{"compound": "WMoSe4", "space_group": "P-3m1, no. 164", "system": "Bi incorporated on the W sublattice (Bi_W), 16.7% Bi-doped", "method": "GFN1-xTB (tight binding)", "theoretical E_LUMO − E_HOMO [eV]": 0.000}
{"compound": "CoNiSi2", "space_group": "Pmn2_1, no. 31", "system": "(100) slab, film 7.8 angstroms in thickness", "method": "PBEsol", "surface energy [J/m²]": 2.34}
{"compound": "SnGe2Se2Te", "space_group": "P3m1, no. 156", "system": "(11-20) slab, film 8.3 angstroms in thickness", "method": "HSE06@PBE", "theoretical Eg [eV]": 1.17}
{"compound": "WVS3Se", "space_group": "P3m1, no. 156", "system": "Bi incorporated on the vanadium sublattice (Bi_V), 1 in every 4 substituted", "method": "HSE03", "total spin magnetic moment of the cell [μ_B]": 4.129, "maximum local spin moment [μ_B]": 1.259}
{"compound": "B2 AlRh", "space_group": "Pm-3m", "system": "Zn substituting for Al, 1 in 16", "method": "rVV10", "remark": "doubtful: it includes the strain energy of another functional's geometry", "substitution energy E_sub [eV]": 0.81}
{"compound": "AgIn", "space_group": "C2/m, no. 12", "system": "(100) slab, film 12.2 angstroms in thickness", "method": "r²SCAN", "remark": "doubtful: it includes the strain energy of another functional's geometry", "surface energy [J/m²]": 0.61}
{"compound": "TlVC2", "space_group": "R3m, no. 160", "system": "(11-20) slab, film 3.5 angstroms in thickness", "method": "PET-OMAD-S (machine-learned potential)", "surface energy [J/m²]": 1.39}
{"compound": "chalcopyrite AgGaSe2", "space_group": "I-42d", "system": "(110) surface, 4.2 Å film", "method": "PET-MAD-S 1.6 (machine-learned potential)", "surface energy [J/m²]": 0.31}
{"compound": "Sn2Sb2Se5", "space_group": "Cm, no. 8", "system": "(010) slab, film 8.9 angstroms in thickness", "method": "WC", "surface energy [J/m²]": 0.31}
{"compound": "SnSiC2", "space_group": "P3m1", "system": "Sb substituting for Sn (site 1 of 3), 1 in 9", "method": "LDA", "remark": "doubtful", "total spin magnetic moment of the cell [μ_B]": 0.001, "maximum local spin moment [μ_B]": 0.000}
{"compound": "Sr4TeS3", "space_group": "Pm-3m", "method": "MACE-MPA-0 (machine-learned potential)", "formation energy per atom [eV/atom]": -1.98}
{"compound": "YPdAl", "space_group": "P31m, no. 157", "system": "Zn incorporated on the Pd sublattice (Zn_Pd) (9-fold site), 1 in every 9 substituted", "method": "PBE", "average DOS within approximately ±0.4 eV of the Fermi level [states/eV per atom]": 0.661}
{"compound": "YScN2", "space_group": "P3m1", "system": "Zr substituting for Y (site 2 of 3), 16.7% Zr", "method": "PBEsol", "theoretical E_LUMO − E_HOMO [eV]": 0.000}
{"compound": "Hf3TiN4", "space_group": "P-1, no. 2", "system": "vanadium incorporated on the Hf sublattice (site 2 of 2), biaxially strained by +1.5% in the (010) plane ({110} in cubic notation), substituted fraction 1/12", "method": "HSE03", "remark": "doubtful", "total spin magnetic moment of the cell [μ_B]": 1.325}
{"compound": "lithium chloride", "space_group": "R-3m, no. 166", "system": "Pb incorporated on the Li sublattice (Pb_Li), +1% (111) epitaxial strain, dopant fraction 1/16", "method": "MACE-MPA-0 (machine-learned potential)", "substitution energy E_sub [eV]": 3.19}
{"compound": "YScAlN3", "space_group": "P3m1, no. 156", "method": "HSE06", "theoretical lowest direct bandgap [eV]": 2.550}
{"compound": "rock-salt calcium monoselenide", "method": "PET-MAD-S 1.6+D3(BJ) (machine-learned potential)", "volume per atom [Å³ per atom]": 25.7}
{"compound": "PbSi2C3", "space_group": "P6_3mc, no. 186", "system": "neutral antisite Si on the Pb sublattice (Si_Pb), relative to the pure elements, supercell of 36 atoms", "method": "LDA", "remark": "doubtful: it includes the strain energy of another functional's geometry", "ΔEf [eV]": -4.36}
{"compound": "SnSi3Ge4", "space_group": "C2, no. 5", "system": "Sb incorporated on the Si sublattice (Sb_Si) (site 3 of 3), 1 in every 12 substituted", "method": "PBEsol", "substitution energy E_sub [eV]": 0.81}
{"compound": "Si2GeSn", "space_group": "R3m", "system": "Sb substituting for Ge, under -2.4% of biaxial strain in the (0001) plane, 25% Sb", "method": "SCAN", "average DOS within approximately ±0.4 eV of the Fermi level [states/eV per atom]": 0.160}
{"compound": "Sc4Se2TeS3", "system": "2D form", "method": "PBEsol", "mixing energy relative to isostructural Sc2SeTe2 and Sc2SeS2 sheets [meV atom⁻¹]": 4.318}
{"compound": "magnesium telluride", "space_group": "F-43m, no. 216", "system": "(110) slab, film 9.2 angstroms in thickness", "method": "PBEsol+SOC", "electron affinity [eV]": 3.38}
{"compound": "Pb2SnSe3", "space_group": "I4/mmm, no. 139", "lab value": "Pb2SnSe3 (alloy, Fm-3m): band gap = 0.1 eV (film, doped, 2 K, infrared Landau-level magneto-spectroscopy)", "method": "optB86b-vdW", "theoretical Eg [eV]": 0.00}
{"compound": "NiFe", "space_group": "P-6m2", "system": "(11-20) surface, 4.9 Å film", "method": "r²SCAN", "remark": "doubtful", "average DOS within approximately ±0.2 eV of the Fermi level [states/eV per atom]": 0.651, "spin polarization near EF [%]": -50.83}